Calculated properties

1. Ti2CuGe (P4/mmm), +1% (001) biaxial strain: hybrid DFT (HSE06) volume 14.9 Å³/atom
2. Ti3Te5Se (R3): vdW-DF-cx volume 25.0 Å³/atom
3. Mg2Si (Fm-3m), +3% (110) biaxial strain: WC volume 22.1 Å³/atom; vs experimental value: unstrained Mg2Si (Fm-3m): volume 21.22 Å³/atom (diffraction)
4. Ti2VCN2 (Cm): DFT (r2SCAN) (remark: doubtful) volume 9.6 Å³/atom
5. Ca2Rh3Mg (R-3m): rVV10 volume 19.2 Å³/atom
6. SnGe7Si4 (P1): PET-MAD-S 1.6 (machine-learned potential) volume 22.8 Å³/atom
7. Cd2SrS3 (Immm): DFT (r2SCAN) volume 22.7 Å³/atom
8. In2NP (P3m1): hybrid DFT (HSE06) volume 20.2 Å³/atom
9. Cu2ZnGeTe4 (I-42m), -3% uniaxial strain along [110]: MACE-MPA-0 (machine-learned potential) volume 28.1 Å³/atom
10. LiHS (Ama2): r2SCAN+D4 volume 15.5 Å³/atom; vs experimental value: volume 15.90 Å³/atom (diffraction)
11. CaF2-type NiSi2, +0.75% (110) biaxial strain: TPSS volume 13.2 Å³/atom; vs experimental value: unstrained NiSi2 (Fm-3m): volume 13.17 Å³/atom (diffraction)
12. beta-WB (Cmcm), uniaxially strained by -2.4% along [010]: DFT (r2SCAN) volume 10.3 Å³/atom; vs experimental value: unstrained WB (I41/amd): volume 10.27 Å³/atom (diffraction)
13. ZrTiTa2Mo6 (Amm2), -0.5% (001) biaxial strain: EAM (force field) volume 16.6 Å³/atom
14. cubic Mn2RuSn (F-43m), -1.5% (111) biaxial strain: DFT-PBEsol (remark: doubtful) volume 13.7 Å³/atom
15. HgCdSSe (R3m): hybrid DFT (HSE06) volume 27.5 Å³/atom
16. MoCl6 (P-31m): optB86b-vdW volume 24.2 Å³/atom
17. HfZrMoRh (F-43m): hybrid DFT (HSE06) volume 17.5 Å³/atom
18. Ta4Al (I4/m): EAM (force field) (remark: doubtful: it relaxed to a cell whose proportions differ from the given one's by over 8%) volume 18.2 Å³/atom
19. NbRh2Al3 (P4/mmm), +2% biaxial strain in the (001) plane: DFT-PBEsol volume 14.5 Å³/atom
20. MoW3S4Se4 (P1): r2SCAN+D3(BJ) volume 19.3 Å³/atom
21. Mg2AuGaS4 (I-42m): DFT-PBEsol volume 21.6 Å³/atom
22. Ta10AgAu (C2/m): hybrid DFT (HSE06) volume 17.9 Å³/atom
23. RhIn2 (Fm-3m): hybrid DFT (HSE06) volume 21.0 Å³/atom
24. Li2AlIrO4 (P2/m), -1% biaxial strain in the (100) plane: DFT-PBEsol volume 8.8 Å³/atom